Simulation summary

revPBE run on pyrophanite (manganese metatitanate) finished: unit cell dimension a = 5.175 angstrom, c = 14.468 angstrom; vs expt.: a = 5.155, c = 14.18 Å (pyrophanite, ilmenite type, 298 K, X-ray diffraction)
vdW-DF2 run on AlOCl (Pmmn) finished: unit cell dimension a = 3.235 angstrom, unit cell dimension b = 3.655 angstrom, c = 7.998 angstrom; vs expt.: a = 3.61, b = 3.62, c = 7.67 Å (diffraction, on the paper's own axes)
B3LYP run on Heusler Ru2MnSi (Fm-3m) finished: unit cell dimension a = 5.957 angstrom; vs expt.: a = 5.887 Å (L21, 298 K)
OFR2 run on rock-salt hafnium(IV) carbide (Fm-3m) finished: unit cell dimension a = 4.632 angstrom; vs expt.: a = 4.643 Å (NaCl type)
DFT-HSE06 run on wurtzite zinc(II) sulfide finished: unit cell dimension a = 3.833 angstrom, c = 6.277 angstrom; vs expt.: a = 3.82, c = 6.238 Å (wurtzite)
RPBE run on Al2SiO4(OH)2 (Pnma) finished: unit cell dimension a = 9.114 angstrom, unit cell dimension b = 8.737 angstrom, c = 4.770 angstrom
rVV10 run on LaNi12B6 (Cmc2_1) finished: unit cell dimension a = 9.661 angstrom, unit cell dimension b = 7.451 angstrom, c = 11.152 angstrom; vs expt.: a = 9.598, b = 7.414, c = 11.075 Å (diffraction, on the paper's own axes)
PBE+D3 run on AuCu3-type YPd3 finished: unit cell dimension a = 4.069 angstrom; vs expt.: a = 4.068 Å (diffraction)
LAK run on bixbyite gadolinium(III) oxide finished: unit cell dimension a = 10.903 angstrom; vs expt.: a = 10.79 Å
AM05 run on LuCd4O(BO3)3 (Cm) finished: unit cell dimension a = 7.910 angstrom, unit cell dimension b = 15.712 angstrom, c = 3.450 angstrom, lattice angle β = 99.73 deg
B3LYP run on C15 ScAl2 (Fd-3m) finished: unit cell dimension a = 7.596 angstrom; vs expt.: a = 7.58 Å (powder XRD)
revTPSS run on Mo5Ge3 (P63/mcm) finished: unit cell dimension a = 7.381 angstrom, c = 5.092 angstrom
r2SCAN-L run on α-moly disilicide finished: unit cell dimension a = 3.211 angstrom, c = 7.829 angstrom; vs expt.: a = 3.202, c = 7.843 Å (α, tetragonal)
DFT (LDA) run on HgCr2Se4 (Fd-3m) finished: unit cell dimension a = 10.571 angstrom; vs expt.: a = 10.737 Å (cubic spinel, 300 K, X-ray diffraction)
r2SCAN+rVV10 run on strontium gallate (P2_1/c) finished: unit cell dimension a = 8.333 angstrom, unit cell dimension b = 8.949 angstrom, c = 10.654 angstrom, lattice angle β = 93.93 deg
RPBE run on L12 CrPt3 (Pm-3m) finished: unit cell dimension a = 3.941 angstrom; vs expt.: a = 3.874 Å (quoted Cr-Cr distance along the cube edge)
DFT (LDA) run on Cs3Bi2I6Cl3 (P-3m1) finished: unit cell dimension a = 8.029 angstrom, c = 9.695 angstrom; vs expt.: a = 8.244, c = 10.034 Å (trigonal layered <111> halide perovskite, 300 K, synchrotron powder XRD refinement)
DFT-HSE06 run on cadmium germanium diphosphide chalcopyrite finished: unit cell dimension a = 5.761 angstrom, c = 10.843 angstrom; vs expt.: a = 5.741, c = 10.775 Å (chalcopyrite, 298 K)
RPBE run on LiCrGe2O6 (P2_1/c) finished: unit cell dimension a = 9.755 angstrom, unit cell dimension b = 8.927 angstrom, c = 5.488 angstrom, lattice angle β = 102.76 deg; vs expt.: a = 9.792, b = 8.715, c = 5.335 Å (monoclinic pyroxene, low-temperature, 2 K, neutron powder diffraction, on the paper's own axes)
r2SCAN+D3 run on C15 NbCr2 (Fd-3m) finished: unit cell dimension a = 6.884 angstrom; vs expt.: a = 6.95 Å (MgCu2 type)
vdW-DF2 run on thallium bismuth ditelluride (R-3m) finished: unit cell dimension a = 4.748 angstrom, c = 24.797 angstrom; vs expt.: a = 4.526, c = 23.116 Å (CsCl2I type)
HSEsol run on Heusler Ni2MnIn finished: unit cell dimension a = 6.041 angstrom; vs expt.: a = 6.075 Å (diffraction)
DFT-PBE run on FeB-type lanthanum monosilicide finished: unit cell dimension a = 8.466 angstrom, unit cell dimension b = 4.010 angstrom, c = 6.048 angstrom; vs expt.: a = 8.38, b = 3.99, c = 6.02 Å (diffraction, on the paper's own axes)
HSEsol run on TlCr5Se8 (C2/m) finished: unit cell dimension a = 18.717 angstrom, unit cell dimension b = 3.625 angstrom, c = 8.962 angstrom, lattice angle β = 105.24 deg; vs expt.: a = 18.699, b = 3.594, c = 8.942 Å (diffraction, on the paper's own axes)
r2SCANh run on M'-type yttrium orthotantalate finished: unit cell dimension a = 5.108 angstrom, unit cell dimension b = 5.449 angstrom, c = 5.294 angstrom, lattice angle β = 96.46 deg; vs expt.: a = 5.109, c = 5.296 Å (powder, synchrotron X-ray diffraction, on the paper's own axes)
OFR2 run on marcasite ruthenium diphosphide finished: unit cell dimension a = 5.114 angstrom, unit cell dimension b = 5.892 angstrom, c = 2.887 angstrom; vs expt.: a = 5.117, b = 5.891, c = 2.871 Å (diffraction, on the paper's own axes)
PBE0 run on La2O2(SO4) (C2/c) finished: unit cell dimension a = 14.398 angstrom, unit cell dimension b = 4.287 angstrom, c = 8.389 angstrom, lattice angle β = 107.09 deg; vs expt.: a = 14.362, b = 4.288, c = 8.391 Å (single crystal, single-crystal diffraction, on the paper's own axes)
HSEsol run on defect chalcopyrite zinc gallium sulfide finished: unit cell dimension a = 5.270 angstrom, c = 10.302 angstrom; vs expt.: a = 5.274, c = 10.44 Å (defect chalcopyrite, 298 K, structure uncertain)
DFT (LDA) run on triuranium silicide (I4/mcm) finished: unit cell dimension a = 5.871 angstrom, c = 8.388 angstrom; vs expt.: a = 6.017, c = 8.679 Å (body-centered tetragonal, X-ray diffraction)
revPBE run on ulexite (NaCaB5O6(OH)6·5H2O) finished: unit cell dimension a = 6.916 angstrom, unit cell dimension b = 9.378 angstrom, c = 13.282 angstrom, interaxial angle alpha = 104.00 deg, lattice angle β = 90.12 deg, γ = 113.17 deg
DFT-PBEsol run on lutetium monosilicide (Cmcm) finished: unit cell dimension a = 4.096 angstrom, unit cell dimension b = 10.155 angstrom, c = 3.722 angstrom; vs expt.: a = 4.15, c = 3.75 Å (on the paper's own axes)
r2SCAN+D3 run on Ta2AlC MAX phase (P6_3/mmc) finished: unit cell dimension a = 3.063 angstrom, c = 13.873 angstrom; vs expt.: a = 3.07, c = 13.8 Å (MAX phase)